Computed values

3R-MoSe₂ / r2SCAN+D3(BJ) / formation energy: -0.8 eV per atom; vs expt.: MoSe2 (P63/mmc): formation enthalpy = -234.4 kJ/mol (298 K, fluorine combustion calorimetry)
Ni3Cd in P63/mmc / r2SCAN / formation energy: 0.1 eV per atom
trigonal MoTiS₂Se₂ in P3m1 / r2SCAN+rVV10 / formation energy: -1.1 eV per atom
LiNbO2 in P63/mmc / r2SCAN / formation energy: -2.7 eV per atom
monoclinic InSeS in C2/m / PBEsol / formation energy: -0.5 eV per atom
tetragonal RhLaBC in P4/nmm / PBEsol / formation energy: -0.4 eV per atom
monoclinic In₃AuPt in P2/m, 1/1 superlattice / LAK (remark: doubtful: it includes the strain energy of another functional's geometry) / formation energy: -0.4 eV per atom
Nb2Ta2AlGa in P-6m2, 1 + 1 superlattice / HSE06 (remark: doubtful: it includes the strain energy of another functional's geometry) / formation energy: -0.3 eV per atom
1T-PtSe₂ / MS2 (remark: doubtful: it includes the strain energy of another functional's geometry) / formation energy: -0.4 eV per atom
Cs3RbK2BiAs in P3m1, 2 + 2 superlattice / r2SCAN / formation energy: -0.5 eV per atom
orthorhombic InCr₂Y₂ in Cmmm / OFR2 (remark: doubtful: it includes the strain energy of another functional's geometry) / formation energy: 0.1 eV per atom
orthorhombic SnNiLaSi in Cmcm / LDA (remark: doubtful: it includes the strain energy of another functional's geometry) / formation energy: -0.8 eV per atom
tetragonal Pd₂Ti in I4/mmm / LDA (remark: doubtful: it includes the strain energy of another functional's geometry) / formation energy: -0.6 eV per atom
rhombohedral GaCu₃Ca₂ in R3̄m / PBEsol / formation energy: -0.2 eV per atom
hexagonal DyH₃ in P6₃/mmc / r2SCAN / formation energy: -0.6 eV per atom
orthorhombic NbKO₃ / LDA (remark: doubtful: it includes the strain energy of another functional's geometry) / formation energy: -2.9 eV per atom; vs expt.: formation enthalpy = -1336 kJ/mol (orthorhombic perovskite, powder, 298 K, oxide melt solution calorimetry with thermochemical cycle)
cubic RuFeSr₂O₆ in Fm3̄m / HSE06 / formation energy: -2.1 eV per atom
orthorhombic Sn₂In₂Ir in Aea2, 1/1 superlattice / r2SCAN (remark: doubtful) / formation energy: -0.2 eV per atom
orthorhombic Ga₄Co₆FeMn in Cmmm, 2/2 superlattice / PBEsol / formation energy: -0.2 eV per atom
ScTe in P63/mmc / PET-OMat-S (machine-learned potential) / formation energy: -1.2 eV per atom
orthorhombic MoCoTa in Imma, 1/1 superlattice / LDA (remark: doubtful: it includes the strain energy of another functional's geometry) / formation energy: -0.1 eV per atom
4Hb-TaS₂ in P6₃/mmc / r2SCAN+D3(BJ) / formation energy: -1.3 eV per atom; vs expt.: TaS2 (phase not stated): formation enthalpy = -354 kJ/mol (298.15 K)
tetragonal NiPtPdTa in P4/nmm, 1/1 superlattice / r2SCAN / formation energy: -0.5 eV per atom
Mn2Co2Pt2AlGa in Pmn21, 2 + 2 superlattice / r2SCAN (remark: doubtful: it includes the strain energy of another functional's geometry) / formation energy: -0.6 eV per atom
cubic GaIrFeTi in F4̄3m / RPA@r2SCAN / formation energy: -0.7 eV per atom
cubic Ni₄RhTi in F4̄3m / WC / formation energy: -0.3 eV per atom
tetragonal Rh₂MoTa in P4/mmm, 4/4 superlattice / r2SCAN / formation energy: -0.3 eV per atom
cubic GaCo₂Nb in Fm3̄m / MACE-MPA-0 (machine-learned potential) / formation energy: -0.3 eV per atom
tetragonal Cs₄Cd₄P₂BiSb in P4mm, 1/1 superlattice / PET-OMat-S (machine-learned potential) / formation energy: -0.3 eV per atom
hexagonal In₄AuAg in P6̄m2, 3/3 superlattice / PET-OMAD-S (machine-learned potential) / formation energy: 0.0 eV per atom
tetragonal BiY₂O₂ in I4/mmm / r2SCAN / formation energy: -3.0 eV per atom
Pd2NiPtSi2 in P21/m, 2 + 2 superlattice / MACE-MPA-0 (machine-learned potential) / formation energy: -0.6 eV per atom